Computed values

r2SCAN run on cubic V4GaO8 (F-43m, no. 216) finished: calculated VBM–CBM gap = 0.00 eV
PET-OMat-S (machine-learned potential) run on tetragonal Ti3SnS8 (P-4m2, no. 115) (remark: without LO-TO splitting) finished: ω_max(Γ) = 377 cm-1
r2SCAN run on monoclinic HfTiGeSi3 (C2, no. 5) finished: near-Fermi-level density of states (DOS, window half-width ≈ 0.2 eV) = 0.321 states/eV per atom
MACE-MPA-0+D3(BJ) (machine-learned potential) run on MoS2, isolated sheet, both in-plane lattice constants changed by -1% finished: E_strain = 2.875 meV per atom, mean in-plane 2D stress (positive = tensile) = -1.541 N/m
non-SCC DFTB (tight binding) run on cubic C (Fd-3m, no. 227), -1% [001] uniaxial strain finished: E_strain = 1.910 meV per atom, axial stress under uniaxial loading (tensile positive) = -10.78 GPa
vdW-DF-cx run on cubic MgIr2Ge (Fm-3m, no. 225) finished: volume = 14.4 Å³ per atom
PBE run on Zr2S3Se, isolated sheet finished: ionization potential = 6.10 eV
r2SCAN run on tetragonal Ba2FeNbO6 (P4/mmm, no. 123), P4/mmm symmetry prior to optimization (remark: not the ground state) finished: volume = 13.5 Å³ per atom
PBE run on cubic RuCoAl2 (Fm-3m, no. 225) finished: near-Fermi-level density of states (DOS, window half-width ≈ 0.2 eV) = 0.527 states/eV per atom, mean Fermi velocity ⟨vF⟩ = 4.596 10⁵ m/s
r2SCAN run on orthorhombic Li2FeO3 (Cmc21, no. 36), (100) in-plane biaxial strain of +1% finished: highest spin magnetic moment among all atomic sites = 3.065 μ_B
PBEsol run on cubic ZnN2O6 (Pa-3, no. 205), biaxially strained by -4.5% in the (110) plane, cell otherwise fixed finished: me* = 6.26 m0
PBEsol run on ZrO2 (Pca21), +1% biaxial strain in the (100) plane finished: volume = 11.4 Å³ per atom; vs experiment: unstrained ZrO2 (Pca21): volume = 11.28 Å³/atom (diffraction)